First-principles data

## CdSnAs<sub>2</sub> (R-3m, no. 166), aluminum on the tin site (Al<sub>Sn</sub>), 1 in every 7 substituted
DFT (PBEsol) results
substitution energy: -0.20 eV

## CdCl<sub>2</sub> (R-3m, no. 166), sheet, 3-layer
rVV10 results
electron effective mass: 0.37 electron masses

## cotunnite HfO<sub>2</sub>
HSE06@PBE results
calculated smallest direct gap: 5.176 eV
experiment: HfO2 (phase not stated): smallest direct gap = 5.9 eV

## Sb<sub>4</sub>Se<sub>3</sub>Te<sub>3</sub> (Pm, no. 6)
HSE06@PBE results
calculated band gap: 0.58 eV
experiment: Sb2Se1.5Te1.5 (alloy): optical gap = 0.09 eV (optical properties)

## SnGeS<sub>2</sub>Se<sub>2</sub> (C2/m, no. 12), sheet, 1L nanosheet
DFT-LDA results
formation energy: -0.25 eV per atom

## CaHBr (P4/nmm), sheet, 2 layers
HSE06@PBE results
ionization energy: 7.53 eV

## Hf3ZrMn8 (P3m1)
DFT (PBEsol) results
density of states within about 0.4 eV of the Fermi level: 1.246 states/eV per atom
spin polarisation near the Fermi level: 12.34 %
largest spin moment on one atom: 0.759 μB
energy of mixing from ZrMn2 and HfMn2 in the P63/mmc structure: 0.376 meV/atom

## BeGeAs2 (P3m1)
DFT (PBE) results
density of states within about 0.2 eV of the Fermi level: 0.064 states/eV per atom

## Ta<sub>6</sub>In<sub>5</sub> (P6<sub>3</sub>/mmc, no. 194)
optB88-vdW results
calculated band gap: 0.00 eV

## GeSe, lead on the germanium site (Pb<sub>Ge</sub>) in a sheet, 1 in every 16 substituted
r2SCAN+rVV10 results
remark: doubtful: it includes the strain energy of another functional's geometry
substitution energy: -0.76 eV

## Pb<sub>3</sub>ZrHfTiO<sub>9</sub> (Pm, no. 6)
optB86b-vdW results
remark: doubtful: it includes the strain energy of another functional's geometry
formation energy: -2.68 eV per atom

## NdAu2Si2 (I4/mmm, tetragonal), (100) facet, 4.3-Å-thick slab
DFT (PBEsol) results
remark: not the ground state
density of states within about 0.2 eV of the Fermi level: 1.282 states/eV per atom
spin polarisation near the Fermi level: 67.33 %
largest spin moment on one atom: 3.167 μB

## TiW (Cmmm, no. 65), (010) surface, 9.0 Å slab
DFT (PBE) results
density of states within about 0.2 eV of the Fermi level: 1.409 states/eV per atom

## AlSe (C2/m, no. 12), sheet, 3-layer
rev-vdW-DF2 results
calculated smallest direct gap: 2.301 eV

## Nb, (110) film, film thickness ~9 Å
WC results
density of states within about 0.2 eV of the Fermi level: 1.284 states/eV per atom

## Cd<sub>3</sub>ZnTe<sub>4</sub> (Amm2, no. 38)
AM05 results
volume: 32.7 Å³ per atom

## ZrTiV2Si8 (C222)
DFT (PBEsol) results
formation energy: -0.57 eV per atom

## GaAlO3 (R-3), Hg substituting for Ga, 1 in 8
r2SCAN meta-GGA results
net spin moment of the cell: 1 μB
largest spin moment on one atom: 0.188 μB

## NbW<sub>3</sub>S<sub>8</sub> (Pmm2, no. 25), neutral vacant tungsten site (Vac<sub>W</sub>) (site 3 of 3), calculated in a cell of 24 atoms
PBE+D3(BJ) results
density of states within about 0.4 eV of the Fermi level: 0.556 states/eV per atom

## Mo4S4Se3Te (Pm)
rev-vdW-DF2 results
formation energy: -0.79 eV per atom

## Mg<sub>3</sub>CdZn<sub>2</sub>O<sub>6</sub> (P3m1, no. 156), neutral zinc antisite on the magnesium site (Zn<sub>Mg</sub>) (site 2 of 3), 36-site supercell, all Δμ = 0 relative to the elemental phases
DFT (PBE) results
formation energy: 2.47 eV

## BaHgO<sub>2</sub> (R-3m, no. 166), (11-20) surface, 6.3 Å slab
DFT (PBE) results
electron affinity: 2.09 eV

## PdNiBi<sub>2</sub> (P-3m1, no. 164)
DFT (PBE) results
formation energy: -0.16 eV per atom

## TaNbC<sub>2</sub> (P-6m2, no. 187), (11-20) surface, 9.1 Å slab
DFT (PBEsol) results
density of states within about 0.2 eV of the Fermi level: 0.569 states/eV per atom

## Hg<sub>2</sub>PBr (R3m, no. 160), sheet, 2-layer
PBE+D3(BJ) results
cleavage energy: 0.33 J/m²

## SnSiGe<sub>2</sub> (Cm, no. 8)
DFT-LDA results
density of states within about 0.4 eV of the Fermi level: 0.062 states/eV per atom
energy of mixing from SnSi3 and SnGe3 in the R3m structure: 5.751 meV/atom

## Ba4F4I3Cl (I4mm)
r2SCAN+D4 results
remark: doubtful: it includes the strain energy of another functional's geometry
energy of mixing from BaFI and BaFCl in the P4/nmm structure: 18.22 meV/atom

## chalcopyrite CuGaTe<sub>2</sub>, neutral tellurium self-interstitial (Te<sub>i</sub>), 32-site supercell, all Δμ = 0 relative to the elemental phases
r2SCAN meta-GGA results
remark: doubtful: it includes the strain energy of another functional's geometry
formation energy: 2.21 eV

## wurtzite InN (P63mc), (11-20) surface, 3.6 Å film
B3LYP results
electron affinity: 3.98 eV
experiment: InN (P63mc): electron affinity = 5.8 eV (approximate)

## MgSnSSe (R3m, no. 160), copper on the magnesium site (Cu<sub>Mg</sub>), 1 in every 7 substituted
PET-OMAD-S+D3(BJ) (machine-learned potential) results
substitution energy: 2.68 eV

## beta-Ga<sub>2</sub>O<sub>3</sub> (C2/m, no. 12), (100) surface, 17.7 Å slab
RPBE+D3 results
electron affinity: 4.22 eV
experiment: electron affinity = 4 eV (single crystal, (100) face, photoemission spectroscopy)

## InGaSb<sub>2</sub> (P3m1, no. 156)
DFT (PBEsol) results
volume: 31.5 Å³ per atom